Computed values

cuprite (copper(I) oxide), (111) in-plane biaxial strain of +3% by r2SCAN → energy difference ΔE with respect to the unstrained lattice 3.531 meV per atom, half-trace of the in-plane stress tensor (compression negative) 1.775 GPa
RbAlBrCl₅ (P1) by PBEsol (remark: doubtful) → harmonic mean of the directional hole effective masses 6.763 m₀
HgCuSTe (R3m) by r2SCAN → electronic density of states near the Fermi level (within about 0.2 eV) 0.604 states/eV per atom
AgLiTe (Pnma) by r2SCAN+SOC → enthalpy of formation -0.6 eV/atom
ordered Zr₀.₅Ti₀.₅S₂ (P3̄m1), (0001) in-plane biaxial strain of -2.25% by PBEsol0 → calculated smallest valence-to-conduction band gap at the same k-point 1.887 eV
V₃Nb (P4/mmm) by SevenNet-l3i5 (machine-learned potential) → average volume per atom 15 Å3/atom
InGa₄AsBi₄ (R3m), cell parameters taken from InGa₄AsSb₄ by OFR2 → calculated band gap 0.0 eV
Pd2AuAl (P4/mmm) by PBEsol → elastic constant C13 162.4 GPa, elastic constant C33 213.2 GPa, elastic constant C44 81.76 GPa, direction-averaged Drude plasma frequency 6.593 eV, free-carrier plasma energy in the ab plane 6.178 eV, intraband plasma frequency ωp (E ∥ c) 7.353 eV
Y₄Zr₄PbSb₃ (I4mm) by HSE12s → average volume per atom 26 Å3/atom
W₂TiSi₂C₅ (P3m1) by PBEsol → calculated band gap 0.0 eV
Y3AlN (Pm-3m) by vdW-DF3-opt2 → average volume per atom 21 Å3/atom
Zr₂AgGa (Fm3̄m) by PBEsol (remark: without LO-TO splitting) → top zone-centre optical mode 190 cm-1
gamma′-trinickel aluminide (Pm3̄m), (110)-plane biaxial strain: +3.6%, cell clamped out of plane by HSE06 → electronic density of states near the Fermi level (within about 0.2 eV) 0.262 states/eV per atom, spin polarization around the Fermi energy 18.14 %, maximum site-projected spin moment 0.570 μB, energy difference ΔE with respect to the unstrained lattice 35.28 meV per atom, half-trace of the in-plane stress tensor (compression negative) 12.75 GPa; vs observed: unstrained Ni3Al (cubic Cu3Au type (L1_2), Pm-3m): ordered moment 0.075 μB (for Ni, magnetisation)
Si₂Te (Cmcm), P = 2 GPa by SCAN+rVV10 → electronic density of states near the Fermi level (within about 0.2 eV) 0.119 states/eV per atom
TiSi2-type RuAl₂ by mBEEF → average volume per atom 14 Å3/atom
RbInO₂ (R3̄m) by r2SCAN+D4 → calculated band gap 2.8 eV
ZrAl2 (P6/mmm), -4.5% uniaxial strain along [1-100], other dimensions held by PBEsol (remark: without LO-TO splitting) → top zone-centre optical mode 463 cm-1
In₂AlNSb₂ (I4̄m2) by rSCAN → electronic density of states near the Fermi level (within about 0.2 eV) 0.192 states/eV per atom
ordered Mg₀.₇₅Cd₀.₂₅Se (R3̄m), cell parameters taken from Mg₃ZnSe₄ by r2SCAN (remark: without LO-TO splitting) → top zone-centre optical mode 339 cm-1
AgIn₂Ga (Cm) by HISS → calculated band gap 0.0 eV
RuPtP (F-43m) by optB88-vdW → electronic density of states near the Fermi level (within about 0.2 eV) 0.371 states/eV per atom, average Fermi velocity 7.951 10⁵ m/s
ordered Ga₀.₅Al₁.₅NP (P3m1) by r2SCAN+SOC → enthalpy of formation -0.6 eV/atom
NaCl-type barium monoxide, (001) in-plane biaxial strain of -1.2% by DSH → calculated smallest valence-to-conduction band gap at the same k-point 4.611 eV; vs observed: unstrained BaO (NaCl type, Fm-3m): smallest direct gap 3.98 eV (single crystal, 2 K, direct gap at X point)
Ga5AlN4As2 (P3m1) by r2SCAN → average volume per atom 15 Å3/atom
ordered Ba₀.₅Ca₀.₅CuP (P3̄m1) by HISS → average volume per atom 21 Å3/atom
KLiGeF₆ (P312) by PET-MAD-S 1.6 (machine-learned potential) → average volume per atom 14 Å3/atom
GeAs₂Te₄ (R3̄m), (0001) in-plane biaxial strain of +2.4% by LDA (remark: doubtful) → energy difference ΔE with respect to the unstrained lattice 8.619 meV per atom
Si₃C (C2/m), (001) in-plane biaxial strain of -0.75% by LDA → electronic density of states near the Fermi level (within about 0.2 eV) 0.246 states/eV per atom, energy difference ΔE with respect to the unstrained lattice 0.596 meV per atom, half-trace of the in-plane stress tensor (compression negative) -0.914 GPa
Ni₈Al₃B (P422) by BLYP (remark: doubtful: it includes the strain energy of another functional's geometry) → enthalpy of formation -0.2 eV/atom
tetragonal platinum monosulfide, sheared by +2.25% between the [001] and [100] axes by GFN1-xTB (tight binding) (remark: doubtful: it relaxed to a cell whose proportions differ from the given one's by over 8%) → energy difference ΔE with respect to the unstrained lattice 0.519 meV per atom, τ_shear 0.384 GPa
LuHfNO₂ (I2₁2₁2₁) by LAK (remark: doubtful: it includes the strain energy of another functional's geometry) → enthalpy of formation -3.1 eV/atom
wurtz-stannite Cu₂CdSiSe₄ by r2SCAN (remark: without LO-TO splitting) → top zone-centre optical mode 412 cm-1